Laves phase KBi₂ by linear response in PBEsol -> electron-phonon coupling constant λ 0.85 [experimental value: electron–phonon coupling constant 0.774 (by McMillan's formula, inverted McMillan formula from Tc and the Debye temperature)]